Simulation summary

InAl$_3$Ga$_2$N$_6$ (Pm, monoclinic) by DFT-PBE => mean nearest-neighbour (NN) distance of gallium for a coordination number of 4 1.988 Å, mean nearest-neighbour (NN) distance of aluminum for a coordination number of 4 1.919 Å
tetragonal lanthanum oxychloride by HSE06+D3(BJ)-ATM => calculated minimum direct band gap 5.702 eV
Sc$_3$Ga$_2$B$_4$Al$_3$N$_{12}$ (P3, trigonal) by DFT-r2SCAN (remark: doubtful: the cell and its end members may not have kept one structure) => energy of mixing ΔE$_{mix}$ (reference states: ScGa$_2$AlN$_4$ and ScB$_2$AlN$_4$, both in space group P3m1) -12.75 meV per atom
BaCP2 (R-3m) by DFT (LDA) => calculated band gap E$_g$ 0.64 eV
CoPAs2Cl2 (C2), sheet, 1 layer by DFT (LDA) => calculated band gap E$_g$ 0.00 eV
GeC$_3$ (P-4m2, tetragonal) by DFT-PBEsol => atomic volume 8.6 Å³/atom
Mg$_2$Zn$_2$S$_3$Se (P3m1, trigonal), point defect Sb$_{Se}$, at a (0001) biaxial strain of +1.6% (ordered structure's axes), site fraction 1/4 by AM05 (remark: doubtful: it includes the strain energy of another functional's geometry) => substitutional energy 2.57 eV
ZrWMo$_2$Si$_4$ (Pmm2, orthorhombic) by DFT-r2SCAN => density of states within about 0.4 eV of the Fermi energy 0.498 states/eV per atom
bismuth telluride (R-3m, rhombohedral), two-dimensional structure, 3 ML by PBEsol+D3(BJ) => cleavage energy E$_{cl}$ 0.82 J m-2
SbAsO5 (C2/c) by DFT (LDA) => m$_e$* 0.44 m_0
WMoS$_2$Se$_2$ (P3m1, trigonal) by HSE06@PBE => calculated maximum bandgap in the neighbourhood of the Fermi energy 1.198 eV, calculated HOMO-LUMO energy gap ΔE$_{HL}$ 1.198 eV; vs experiment: WMoS2Se2 (alloy, P63/mmc): optical gap = 1.74 eV (nanostructure, UV-Vis absorbance)
hexagonal tungsten mononitride (P-6m2, hexagonal), (11-20)-oriented surface, film thickness 10.0 Å by PET-OMAD-S (machine-learned potential) => surface energy per unit area 1.89 J m-2
ScAlO3 (C2/m), (001) surface, 19.2 Å film by DFT-PBE => IP 6.05 eV
brucite-type H$_2$NiO$_2$, two-dimensional structure, 2 ML by rev-vdW-DF2 => cleavage energy E$_{cl}$ 0.55 J m-2
HfTiB$_2$ (P2$_1$/m, monoclinic), point defect B$_{i}$ (q = 0), 32-site supercell, all Δμ = 0 relative to the elemental phases by DFT-PBEsol (remark: doubtful: it includes the strain energy of another functional's geometry) => formation energy E$_f$ 0.66 eV
ZrGeSi (Fdd2, orthorhombic), (010)-oriented surface, film thickness 4.6 Å by PET-OMat-S (machine-learned potential) => surface energy per unit area 1.34 J m-2